Calculated properties

[r2SCAN] WNbCo6 in P4/mmm: theoretical density = 11.40 g cm⁻³, mean NN distance = 2.510 Å, a-axis lattice constant = 3.581 Å, unit-cell parameter c = 7.159 Å, mean bond length between the W site and its 12 nearest neighbours = 2.512 Å
[HSE06] 4H-tin diselenide: computed band gap = 0.70 eV [lab value: SnSe2 (1T layered hexagonal (trigonal), P-3m1): band gap 1.0 eV (optical absorption)]
[PET-OMAD-S (machine-learned potential)] CuIn4GaS8 in F-43m, No. 216, (111) plane strained biaxially by -2%: strain energy per atom = 7.663 meV/atom, average in-plane stress (tensile positive) = -3.095 GPa
[PBE] ScAuGe in P6_3mc, No. 186 (remark: doubtful): electronic DOS in a window of about ±0.2 eV centered on the Fermi energy = 0.186 states/eV per atom
[r2SCAN] In3GaSb4 in R3m, No. 160: a-axis lattice constant = 4.564 Å, unit-cell parameter c = 44.79 Å, theoretical density = 5.557 g cm⁻³, mean NN distance = 2.769 Å
[r2SCAN] InGa5As6 in P3m1, No. 156, -3% uniaxial deformation along [0001]: mean atomic volume = 23.2 Å³/atom
[PET-MAD-S 1.6 (machine-learned potential)] CaGa2Sb2 in R-3m: mean atomic volume = 28.0 Å³/atom
[PBEsol] L12 VRh3: mean atomic volume = 13.2 Å³/atom [lab value: volume 13.55 Å³/atom (diffraction)]
[r²SCAN+rVV10] WMo3Se2Te6 in P3m1, No. 156, (0001) plane strained biaxially by -2.4%: conduction-band effective mass = 0.70 m0
[PET-OMat-S (machine-learned potential)] ScTaTi4 in F-43m, No. 216 (remark: without LO-TO splitting): maximum zone-center phonon frequency (no LO-TO splitting) = 286 cm^-1
[PBE] HfSSe in R3m, No. 160: computed Eg^dir = 0.338 eV
[rigid-ion Morse (force field)] wurtzite magnesium oxide in P6_3mc, No. 186, under uniaxial strain of +2.4% in the [0001] direction, other dimensions fixed: min. optical phonon freq. at Γ (imag. as negative) = 153.1 cm^-1